DFT results

formula, space group, method, calculated band-gap energy [eV], measured
A15 Zr3Au, Pm-3n, DFT-PBEsol, 0.00, "band gap = 0 eV (a metal, no gap)"